DFT results

| Crystal | Symmetry | Case | lab value | Method | Remark | Result |
|---|---|---|---|---|---|---|
| TlCuS | P4/nmm | sheet, 2 layers | - | r2SCAN+rVV10 | - | cleaving energy 0.47 J/m^2 |
| tetragonal indium gallium phosphide (In₄GaP₅) | I4̄ | - | Ga0.2In0.8P (alloy, F-43m): band gap = 1.54 eV (single crystal, 300 K, direct, absorption) | HSE06 | - | calculated minimum direct energy gap 1.578 eV |
| Sc3NiZn2 | Cmmm | (100) surface, 11.6 Å film | - | PBEsol | - | surface energy σ 1.36 J/m^2 |
| trigonal TlMnAsI₆ | P312 | neutral iodine monovacancy, 27-atom supercell | - | PBEsol+DMFT | - | largest screened d-shell local moment in the paramagnetic phase 4.862 μB; largest unscreened (instantaneous) d-shell local moment 4.876 μB |
| trigonal potassium hexahydridosilicate | - | neutral hydrogen monovacancy, 54-atom supercell | - | PBEsol | doubtful: the moment doesn't fit the electron count, so bands are partly filled on this k-mesh | M_tot per cell 0.889 μB; highest spin moment of any atom 0.041 μB |
| Hf4FeSi | P4/mcc | (101) surface, 6.1 Å film | - | GAM | - | calculated bandgap 0.00 eV |
| tetragonal TaNb₂Mo₃ intermetallic | P4/mmm | vanadium substitutional on niobium, 1 of 8 replaced | - | PBEsol | - | D(E) averaged from about 0.4 eV below to about 0.4 eV above EF 0.719 states/eV per atom |
| Rb2HfCl6 | - | (10-11) film, about 12 Å thick ({111} on the underlying cubic axes), with K for the outermost Rb | - | PBEsol | doubtful: the cells may differ in a second way, such as a distortion that only some of them made, so their differences needn't come from the stated change | substituent–host NN distance in the slab 3.196 Å |
| tetragonal strontium iron rhodium arsenide (SrFeRhAs₂) | I4̄m2 | neutral rhodium-on-iron antisite defect, 25-atom supercell | - | MS-B86bl | - | D(E) averaged from about 0.4 eV below to about 0.4 eV above EF 0.437 states/eV per atom |
| hexagonal gallium(III) phosphide | - | - | GaP (P63mc): a = 3.842, c = 6.335 Å (nanostructure, synchrotron X-ray diffraction) | r2SCAN | - | lattice parameter a 3.842 Å; unit-cell parameter c 6.332 Å |
| γ-tellurium dioxide | - | vanadium substitutional on tellurium, 1 of 8 replaced | - | r2SCAN | - | M_tot per cell 1 μB |
| hexagonal lanthanum tin chloride (La₅Sn₃Cl) | P6₃/mcm | neutral nitrogen at an interstitial site, 36-atom supercell | - | r2SCAN | doubtful: the average over energy may be far from the value at the Fermi level itself, and can even change the other way | D(E) averaged from about 0.4 eV below to about 0.4 eV above EF 0.675 states/eV per atom |